First-principles data

Crystal  Symmetry  Case  Theory  Mean electron mass [electron masses]  experimental value
half-Heusler TiNiSi  -  -  SCAN  0.90  -
cristobalite-type boron arsenate  -  -  vdW-DF-cx  0.87  -
zinc-blende beryllium telluride  -  -  r²SCAN  0.36  -
ScAlN2  P4/mmm  +2.4% uniaxial strain along [110]  WC  0.23  -
Cu3 Ga2 In1 O6  C2/m  -  LDA  0.47  -
CsCl-type caesium bromide  -  -  PBE  0.32  -
zinc-blende ZnS  F-43m  -  optB88-vdW  0.16  electron mass = 0.2 m_e (infrared cyclotron resonance in pulsed fields)
antifluorite dipotassium telluride  -  +2% uniaxial deformation along [001]  PW91  0.30  -
Ga1 N2 Y1  P-4m2  -  r²SCAN  0.23  -
half-Heusler TaFeSb  -  -  PBEsol  0.34  -
cadmium(II) telluride  -  (001) in-plane biaxial strain of +1%  PBE+D3(BJ)  0.06  unstrained CdTe (F-43m): electron mass = 0.096 m_e
antiperovskite Ca3NSb  -  -  PBEsol  0.13  -
ordered Si0.5Ge0.5  P-6m2  -  LDA  0.38  -
rock-salt BaSe  Fm-3m  at 1.5 GPa  LDA  0.37  -
ZnO  F-43m  -  revPBE+D3(BJ)  0.14  ZnO (P63mc): electron mass = 0.3 m_e
I1 K3 O1  Pm-3m  at a pressure of 4 GPa  r²SCAN  0.34  -